First-principles data

With DFT (PBEsol), we obtain for CrFeCo3Cu3 [P-4m2] an energy of formation of 0.19 eV per atom.
Calculations on ScPO4 [P3_121] (at 15 GPa) with DFT (PBE) yield a calculated band gap of 3.40 eV. In the lab, ScPO4 (I41/amd) at ambient pressure shows an optical gap of 7.5 eV (powder, exciton peak in VUV luminescence excitation spectrum).
Calculations on FeCuIr4Se8 [F-43m] (+1% uniaxial strain along [001], other dimensions held) with DFT (PBE) (remark: not the ground state) yield a density of states within about 0.4 eV of the Fermi level of 0.493 states/eV per atom, a spin polarisation near the Fermi level of -16.35 %, a largest spin moment on one atom of 3.037 μB, an energy relative to the unstrained cell of 0.867 meV/atom and a uniaxial stress, positive in tension of 1.364 GPa.
With rSCAN, we obtain for Zr6CP5 [C2/m] a density of states within about 0.4 eV of the Fermi level of 0.331 states/eV per atom.